Ga$_{2}$AsSb (P3m1, trigonal), at a pressure of 4 GPa by r2SCAN meta-GGA (remark: without LO-TO splitting) → top zone-centre optical mode 274 cm⁻¹
Li$_{2}$AgSbS$_{4}$ (I-42m, tetragonal) by PBEsol+D3(BJ) → mean atomic volume 20.9 Å^3/atom
TaVMoP$_{3}$ (Cm, monoclinic) by PET-MAD-S 1.6 (machine-learned potential) → bulk modulus B$_{0}$ 185 GPa
Zr$_{6}$CoSe$_{2}$ (P-62m, hexagonal) by GGA-PBEsol → bulk modulus B$_{0}$ 134 GPa
MgY4Se7 (Cm) by r2SCAN meta-GGA → mean atomic volume 25.2 Å^3/atom
BaSrNF (R3m, rhombohedral) by HSE06 hybrid DFT → length of lattice vector a 3.800 angstrom, c-axis length 20.05 angstrom, crystal density 5.125 g/cm³, avg. NN distance r$_{NN}$ 2.644 angstrom
TiNbGe (I4/mmm, tetragonal) by r2SCAN meta-GGA → crystal density 6.964 g/cm³, avg. NN distance r$_{NN}$ 2.626 angstrom, length of lattice vector a 3.774 angstrom, c-axis length 14.29 angstrom, closest interatomic contact involving niobium 2.668 angstrom
In$_{2}$Ga$_{2}$AsP$_{2}$Sb (P2, monoclinic), (100) biaxial strain, ε = +1% by MACE-MPA-0 (machine-learned potential) (remark: without LO-TO splitting) → top zone-centre optical mode 306 cm⁻¹
NbW$_{2}$Si$_{6}$ (C222, orthorhombic) by GGA-PBEsol → mean atomic volume 13.6 Å^3/atom
Ti3MnFe2 (P4/mmm) by DFT-LDA (remark: doubtful: it includes the strain energy of another functional's geometry) → formation energy -0.43 eV atom⁻¹
IrCu$_{4}$Al$_{5}$ (P4/m, tetragonal) by GGA-PBEsol → resistivity ρ at 300 K 15.6 μΩ·cm
BaB$_{2}$HfO$_{6}$ (R-3c, rhombohedral) by GGA-PBEsol → static k value 12.7
niobium diarsenide (C2/m, monoclinic), (100) biaxial strain, ε = +1.5% by r2SCAN meta-GGA → strain energy per atom 6.480 meV/atom, average in-plane stress (tensile positive) 3.724 GPa
La$_{3}$P$_{2}$S (P-3m1, trigonal) by GGA-PBEsol → (ρλ)_ab 23.28 10⁻¹⁶ Ω m², ρ$_{0}$ × λ (∥ c) 27.34 10⁻¹⁶ Ω m², polycrystalline Poisson's ratio ν (Hill average) 0.261, longitudinal acoustic velocity (polycrystalline average) 5.131 km/s, S-wave velocity of the polycrystalline material 2.916 km/s, Debye temperature Θ$_{D}$ from the average sound velocity 325.7 K
NbAu2 (P6/mmm), at 4 GPa by PET-OMAD-S (machine-learned potential) → mean atomic volume 16.5 Å^3/atom [lab value: NbAu2 (P6/mmm) at ambient pressure: volume 16.89 Å³/atom (diffraction)]
tetragonal Nb$_{4}$N$_{3}$ by GAM → density of electronic states g(E) within roughly 0.2 eV on either side of the Fermi level 0.421 states/eV per atom
MgCdZnTe$_{3}$ (R3m, rhombohedral) by HSEsol → calculated smallest direct gap 1.932 eV, hole effective mass (harmonic mean over directions) 0.303 m_e, G$_{Hill}$ 16.17 GPa, Hill-averaged Young's modulus 43.21 GPa, C$_{11}$ 66.06 GPa, C$_{12}$ 33.48 GPa
HfTiSn$_{2}$C$_{4}$ (P3m1, trigonal) by PET-OMat-S (machine-learned potential) → mean atomic volume 15.6 Å^3/atom
Sc$_{6}$WO$_{12}$ (R-3, rhombohedral), [1-100]–[0001] shear strain: +3.6% by HSE06 hybrid DFT → calculated smallest direct gap 4.896 eV, strain energy per atom 4.698 meV/atom, shear stress component 3.704 GPa
orthorhombic nickel monosilicide (Pnma, orthorhombic), (001) biaxial strain, ε = +4.5% by HSE12s (remark: doubtful: it relaxed to a cell whose proportions differ from the given one's by over 8%) → mean atomic volume 12.3 Å^3/atom [lab value: unstrained NiSi (Pnma): volume 12.10 Å³/atom (diffraction)]
half-Heusler TaPtGa by PET-OMat-S (machine-learned potential) → formation energy -0.58 eV atom⁻¹
TaNiGa (P-62m) by GGA-PBEsol → bulk modulus B$_{0}$ 207 GPa
CuAgAl2C2O2Cl8 (P1) by HSE06+D3(BJ) → mean atomic volume 23.6 Å^3/atom
Rb$_{2}$HgGeSe$_{4}$ (I-42m, tetragonal), (100) biaxial strain, ε$_{∥}$ = -1.5%, ε$_{⊥}$ = 0 by M06-SX → calculated smallest direct gap 2.968 eV